| formula | symmetry | system | method | remark | result | lab value |
|---|---|---|---|---|---|---|
| scandium indium gallium nitride (Sc4InGaN6) | Pm | - | PBEsol | - | mean distance from the Ga site to its 6 nearest neighbours 2.210 Å | - |
| cubic cadmium(II) fluoride | - | -2.4% equibiaxial strain in (001) | GW (G0W0 from PBE) | - | calculated band gap 5.66 eV | unstrained CdF2 (cubic fluorite, Fm-3m): band gap = 8.0 eV |
| hafnium zirconium niobium nitride (HfZr2Nb2N5) | R3m | under 8 GPa pressure | r2SCAN+SOC | - | density of states within about 0.2 eV of the Fermi level 0.330 states/eV per atom | - |
| silver gallium aluminum telluride (Ag2GaAlTe4) | I-4 | - | LDA | - | lattice constant a 6.187 Å; lattice constant c 12.03 Å; density 5.936 g/cm³; mean distance to the nearest neighbour 2.633 Å | - |
| H12CuSiN2O6 | P-1 | - | rev-vdW-DF2 | - | volume 6.8 Å³/atom | - |
| Ba2Ti2N3F3 | P-4m2 | - | PBE | - | formation energy -2.18 eV/atom | - |
| CdHgS2 | P3m1 | +1.6% biaxial strain in the (10-10) plane | PET-MAD-S 1.6 (machine-learned potential) | - | lowest optical phonon at the zone centre (negative if imaginary) 31.60 cm⁻¹ | - |
| WSnS3Se | P3m1 | - | PBE+D3(BJ) | - | bulk modulus 48 GPa | - |
| gallium lutetium oxide (GaLuO3) | R3 | - | PBEsol | doubtful | lattice constant a 5.419 Å; lattice constant c 14.01 Å; mean distance from the Lu site to its 6 nearest neighbours 2.224 Å | - |
| NaHNb2O6 | R3 | - | HSE06@PBE | - | calculated band gap 4.68 eV | - |
| ordered Sn0.5Si0.5Se2 | - | 2D form | LDA | - | calculated band gap 0.00 eV | - |
| ordered GeS0.5Te0.5 | Cm | under biaxial strain of -3% in the (100) plane, other dimensions fixed | PBEsol | - | mean distance to the nearest neighbour 2.568 Å; shortest distance from Ge to its first shell of neighbours 2.489 Å; longest distance from Ge to its first shell of neighbours 3.027 Å | - |
| chromium cobalt iodide (CrCoI4) | Cmmm | under 2 GPa pressure | PBEsol | - | lattice constant a 8.802 Å; lattice constant b 9.058 Å; lattice constant c 4.007 Å; density 6.430 g/cm³; mean distance to the nearest neighbour 2.670 Å; mean distance from the I site to its 3 nearest neighbours 2.681 Å | - |
| intermetallic Mn6Pt5Ni | Pmmm | - | PBE | - | lattice constant a 2.916 Å; lattice constant b 6.890 Å; lattice constant c 8.788 Å; density 12.83 g/cm³; mean distance to the nearest neighbour 2.659 Å | - |
| CdP4 | P21/c | - | LDA | - | volume 19.7 Å³/atom | volume = 20.67 Å³/atom (diffraction) |
| W3TiSSe7 | P3m1 | - | PBE+D3(BJ) | - | density of states within about 0.4 eV of the Fermi level 0.186 states/eV per atom | - |